First-principles data

DFT (PBEsol) predicts that the zirconium vanadium niobium nitride Zr3V2NbN6 in P3m1 has a density of states N(E) averaged over approximately EF ± 0.4 eV of 0.577 states/eV per atom, a polycrystalline shear modulus in the Voigt-Reuss-Hill approximation of 151.7 GPa, an E_Hill of 387.9 GPa, an elastic tensor component C11 of 468.1 GPa, an elastic tensor component C12 of 179.4 GPa and an elastic tensor component C13 of 220.2 GPa.
r2SCAN+SOC predicts that Zr5MoC2N4 in P-6m2 has a density of states N(E) averaged over approximately EF ± 0.4 eV of 0.338 states/eV per atom.
DFT (PBEsol) predicts that Cd5MgS4Se2 in P-3m1 (remark: doubtful) has a density of states N(E) averaged over approximately EF ± 0.4 eV of 0.119 states/eV per atom.
AM05 predicts that the platinum gallium germanide PtGaGe in F-43m has a density of states N(E) averaged over approximately EF ± 0.4 eV of 0.314 states/eV per atom.
optB88-vdW gives ordered Hf0.8Zr0.2S1.8Te0.2 in P3m1 (+3% uniaxial strain along [11-20]) a density of states N(E) averaged over approximately EF ± 0.4 eV of 0.218 states/eV per atom, a strain energy of 7.623 meV per atom and a tension-positive uniaxial stress of 3.555 GPa.
r2SCAN-L predicts that intermetallic TaRh2Al3 in P4/mmm has a density of states N(E) averaged over approximately EF ± 0.4 eV of 0.357 states/eV per atom.
DFT (r2SCAN) gives intermetallic Ti2Cr3Mo in R-3m a density of states N(E) averaged over approximately EF ± 0.4 eV of 0.628 states/eV per atom, a highest zone-center phonon frequency of the computed cell of 399.7 cm-1 and a mixing enthalpy with respect to Fd-3m TiCr2 and Fd-3m TiMo2 of 24.41 meV per atom.
DFT-LDA gives intermetallic TiAl5 in R-3c a density of states N(E) averaged over approximately EF ± 0.4 eV of 0.610 states/eV per atom.
DFT (PBEsol) gives the calcium lanthanum indium sulfide CaLa2InS in P4/mmm a density of states N(E) averaged over approximately EF ± 0.4 eV of 0.723 states/eV per atom and a highest zone-center phonon frequency of the computed cell of 402.0 cm-1.
DFT (r2SCAN) gives Ti2TaMoNb2C6 in C2 (-1.5% biaxial strain in the (001) plane) a density of states N(E) averaged over approximately EF ± 0.4 eV of 0.317 states/eV per atom, a strain energy of 9.825 meV per atom and an avg. in-plane stress (+ = tension) of -10.03 GPa.
DFT-LDA gives Ta3NbAs4O4 in P1 a density of states N(E) averaged over approximately EF ± 0.4 eV of 0.401 states/eV per atom.
AM05 predicts that the titanium tantalum niobium carbide TiTaNbC3 in P4mm has a density of states N(E) averaged over approximately EF ± 0.4 eV of 0.315 states/eV per atom.
vdW-DF2 predicts that the iridium platinum silicide IrPt3Si8 in Pm-3m has a density of states N(E) averaged over approximately EF ± 0.4 eV of 0.254 states/eV per atom.
WC predicts that θ-MnN in I4/mmm (+3% uniaxial strain along [110]) has a density of states N(E) averaged over approximately EF ± 0.4 eV of 0.439 states/eV per atom and a maximum site-projected spin moment of 3.103 μB. Experimentally, unstrained MnN (theta-MnN, tetragonally distorted NaCl type, I4/mmm) has an ordered moment of 3.3 μB (for Mn, 300 K, neutron powder diffraction).
HSE06+D3(BJ) predicts that Hf2SnPtSe8 in P2/m (+2.4% uniaxial strain along [100], other dimensions held) has a density of states N(E) averaged over approximately EF ± 0.4 eV of 0.109 states/eV per atom, a strain energy of 4.130 meV per atom and a tension-positive uniaxial stress of 2.307 GPa.
DFT (r2SCAN) gives Au3Sn6BiSb2 in C2/m (+0.75% uniaxial strain along [001]) a density of states N(E) averaged over approximately EF ± 0.4 eV of 0.439 states/eV per atom.
optB88-vdW predicts that Pt10PdAu in C2/m has a density of states N(E) averaged over approximately EF ± 0.4 eV of 1.400 states/eV per atom.
PBEsol+SOC gives the lanthanum yttrium iron carbide LaY3Fe4C4 in I4mm a density of states N(E) averaged over approximately EF ± 0.4 eV of 0.857 states/eV per atom.
HISS predicts that Ag8BC3 in Pm-3m has a density of states N(E) averaged over approximately EF ± 0.4 eV of 0.392 states/eV per atom.
hybrid DFT (HSE06) gives Ti4WMo3C4 in R3m a density of states N(E) averaged over approximately EF ± 0.4 eV of 0.480 states/eV per atom.
WC gives the barium ruthenium oxide BaRu2O6 in P-31m a density of states N(E) averaged over approximately EF ± 0.4 eV of 0.587 states/eV per atom.
r2SCAN+SOC gives intermetallic WAl in P-1 a density of states N(E) averaged over approximately EF ± 0.4 eV of 0.458 states/eV per atom.
DFT-LDA predicts that Sc6Ir3Cu2Ag in Immm has a density of states N(E) averaged over approximately EF ± 0.4 eV of 0.628 states/eV per atom.
r2SCAN+SOC predicts that In2Al4N3As3 in P3m1 has a density of states N(E) averaged over approximately EF ± 0.4 eV of 0.060 states/eV per atom.
r2SCAN+D3(BJ)+SOC predicts that ZrPd2Zn3 in P4mm has a density of states N(E) averaged over approximately EF ± 0.4 eV of 0.556 states/eV per atom.
hybrid DFT (HSE06) gives intermetallic AgZn5 in P-62m a density of states N(E) averaged over approximately EF ± 0.4 eV of 0.152 states/eV per atom.
DFT (PBEsol) gives Rh3Pd3Zn3InGa2 in Cmm2 (at 2 GPa) a density of states N(E) averaged over approximately EF ± 0.4 eV of 0.340 states/eV per atom.
DFT-LDA gives the molybdenum nickel silicide MoNi2Si3 in R3m a density of states N(E) averaged over approximately EF ± 0.4 eV of 0.462 states/eV per atom.
DFT (PBEsol) gives intermetallic Mg3Pd6Ag2Au in C2/m a density of states N(E) averaged over approximately EF ± 0.4 eV of 0.423 states/eV per atom, a polycrystalline shear modulus in the Voigt-Reuss-Hill approximation of 49.53 GPa, an E_Hill of 132.7 GPa, a highest zone-center phonon frequency of the computed cell of 253.4 cm-1, a mixing enthalpy with respect to P4/mmm MgPd2Ag and P4/mmm MgPd2Au of -1.140 meV per atom and a Poisson's ratio (Hill) of 0.340.
rVV10 gives ReMo2S4SeTe in Cm a density of states N(E) averaged over approximately EF ± 0.4 eV of 0.599 states/eV per atom and a mixing enthalpy with respect to Cm Mo3S4SeTe and Cm Re3S4SeTe of 21.67 meV per atom.
HISS predicts that intermetallic Sc6IrRuPt4 in C2/m (remark: doubtful: the cells may differ in a second way, such as a distortion that only some of them made, so their differences needn't come from the stated change) has a density of states N(E) averaged over approximately EF ± 0.4 eV of 0.338 states/eV per atom and a mixing enthalpy with respect to P-3m1 Sc3RuPt2 and P-3m1 Sc3IrPt2 of -1.061 meV per atom.
DFT (PBEsol) predicts that Ba2PdCuP2 in Amm2 (remark: doubtful) has a density of states N(E) averaged over approximately EF ± 0.4 eV of 0.336 states/eV per atom.